First-principles data

Task: estimate the DFT (PBEsol) result for rock-salt ZnS [Fm-3m].
Answer: cell volume per atom 15.8 A^3/atom
Experimentally, ZnS (8-layer polytype, P63mc) has a volume of 19.71 Å³/atom (diffraction).

Task: estimate the r2SCAN meta-GGA result for Al2PtBa [R-3m].
Answer: cell volume per atom 24.9 A^3/atom

Task: estimate the HSE06 hybrid DFT result for ordered BiAsS0.5Te2.5 [R3m].
Answer: computed band gap 0.69 eV

Q: What does r2SCAN meta-GGA give for magnesite (MgCO3) (at 5 GPa)?
A: The cell volume per atom is 8.9 A^3/atom.
In experiments on MgCO3 (R-3c) at ambient pressure, the volume is 9.31 Å³/atom (297 K, diffraction).